DFT results

Crystal, Space group, Case, lab value, Functional, Remark, Result
corundum-type Ga2O3, -, -, "Ga2O3 (C2/m): volume = 10.44 Å³/atom (273 K, diffraction)", GFN1-xTB (tight binding), -, mean atomic volume 10.4 Å³/atom
HfZrNb2N4, #10, lattice parameters set to HfTiNb2N4 values, -, r2SCAN+rVV10, -, calculated bandgap 0.00 eV
ordered Sc0.5Ga0.5N, #166, -, -, DFT-PBE, -, εs 53.0
ordered Zr0.5Ti0.5N, #123, -, -, DFT-PBEsol, -, mean atomic volume 10.7 Å³/atom
MoP, P-6m2, "-2.25% biaxial strain in the (0001) plane, other dimensions held", -, CHGNet 0.3.0 (machine-learned potential), -, minimum optical phonon frequency ω_min at the Γ point (imaginary modes negative) 296.7 cm-1
rock-salt CaSe, -, -, -, DFT-PBEsol, -, effective mass of electrons 0.39 m_0
ordered In0.5Al0.5Sb, #31, (100) plane strained biaxially by -0.75%, -, DFT-PBEsol, -, strain energy Es 1.035 meV/atom; half-trace of the in-plane stress tensor (compression negative) -0.694 GPa
Ag2I3, R-3c, at 8 GPa, -, r2SCAN+D3(BJ), -, DOS near EF (about ±0.2 eV) 0.790 states/eV per atom
chalcopyrite MgSiN2, I-42d, -0.8% uniaxial strain along [001], -, DFT-PBE, -, strain energy Es 0.187 meV/atom; uniaxial normal stress (compression negative) -0.645 GPa
TiNb2N3, #139, lattice parameters set to HfNb2N3 values, -, DFT (LDA), -, calculated bandgap 0.00 eV
NaGaSeTe, #187, -, -, r2SCAN+D3(BJ), -, ΔEf -0.25 eV/atom
Na4HgSb2, #166, -, -, WC, -, θD from elastic constants 156.7 K
Tb3Gd2Pt3, #193, -, -, PBE+U, -, ΔEf -0.94 eV/atom
Pb2Cr2Te5, P-3m1, -, -, DFT (LDA), -, total magnetic moment per atom 0.70 μB per atom
rutile ZnF2, -, -, -, DFT-r2SCAN, doubtful, direction-averaged hole mass mh (harmonic mean) 3.176 m_0
Ba2InNbO6, #123, (001) plane strained biaxially by +3%, -, SevenNet-l3i5 (machine-learned potential), -, strain energy Es 22.01 meV/atom; half-trace of the in-plane stress tensor (compression negative) 7.463 GPa
Zn4SnGeSi2N8, #1, -, -, DFT-PBE, -, cell parameter a 5.232 Å; length of lattice vector b 5.498 Å; c-axis lattice parameter 6.476 Å; ρ 5.537 g cm⁻³; mean nearest-neighbour distance 1.857 Å; d_min(N–first shell) 1.744 Å
NbSnSe4, -, ultrathin sheet, -, DFT-PBE, -, DOS near EF (about ±0.2 eV) 0.397 states/eV per atom
ordered Ge0.5Si0.5C, #187, uniaxial strain ∥ [0001]: +1%, -, r2SCAN+D3(BJ), -, effective mass of electrons 0.48 m_0
ScGe2SbSe5, -, "ultrathin sheet, +1.5% in-plane biaxial strain", -, PET-OMat-S (machine-learned potential), -, strain energy Es 2.925 meV/atom; avg. in-plane σ2D (tension > 0) 1.994 N/m
ScIn2AlO6, #146, uniaxial strain ∥ [0001]: +1%, -, MS2, -, calculated bandgap 2.90 eV
CoAg3, Pmm2, +3% uniaxial strain along [100], -, PET-OMat-S (machine-learned potential), -, mean atomic volume 16.4 Å³/atom
ordered Ge0.25Si0.75, #156, -, -, DFT-PBEsol, -, minimum optical phonon frequency ω_min at the Γ point (imaginary modes negative) 80.54 cm-1
B1 KF, -, P = 4 GPa, KF (Fm-3m) at ambient pressure: volume = 19.11 Å³/atom (diffraction), PET-MAD-S 1.6 (machine-learned potential), -, mean atomic volume 17.2 Å³/atom